Simulation summary

| Crystal | Symmetry | Case | Method | Remark | Calculated band gap [eV] | lab value |
|---|---|---|---|---|---|---|
| trigonal NaSnAs | P3m1 | - | LMBJ | - | 0.91 | NaSnAs (P63mc): band gap = 0.65 eV (powder, diffuse reflectance) |
| rhombohedral Ga₃Al₂N₄P | R3m | -0.5% biaxial strain in the (10-10) plane | HSE06 | - | 0.00 | - |
| orthorhombic Y₂ZrTaAs₂ | Immm | - | HSE06 | - | 0.00 | - |
| orthorhombic LaSeCl | Pnma | on the lattice of LaTeCl | GW (G₀W₀@r2SCAN) | - | 3.24 | - |
| orthorhombic ordered Sc₀.₇₅Ga₀.₂₅N | Pmmm | - | PBEsol | - | 0.41 | - |
| monoclinic Ga₃AlP₂N₂ | Pm | - | PBEsol | doubtful: the gap is so narrow that the bands may be crossed or inverted | 0.14 | - |
| orthorhombic AgAlSSe | I2₁2₁2₁ | - | optB88-vdW | - | 1.46 | - |
| trigonal Pb₂ZnI₆ | P3̄1m | on the lattice of Pb2CdI6 | HSE06+D3 | - | 3.02 | - |
| hexagonal Nb₄B₂SnSe | P6̄m2 | - | HSE06 | - | 0.00 | - |
| Cd5SSe3Te | R3m | - | PBE0+SOC | - | 1.12 | - |
| hexagonal ZrVB₄ | P6/mmm | on the lattice of TaVB4 | r2SCAN+SOC | - | 0.00 | - |
| tetragonal MnFeAl₂ | P4/mmm | +1% biaxial strain in the (100) plane | LDA (VWN) | - | 0.00 | - |
| Lu3GaAlN5 | I4mm | - | HSE06 | - | 1.20 | - |
| tetragonal YTaAs | I4/mmm | +2.25% biaxial strain in the (001) plane | HSE06 | - | 0.00 | - |
| monoclinic LuTaO₄ | P2/c | +2.4% uniaxial strain along [010], other dimensions held | HSE06 | - | 6.06 | - |
| trigonal Ga₃Al₂BAs₆ | P3m1 | - | BEEF-vdW | - | 0.00 | - |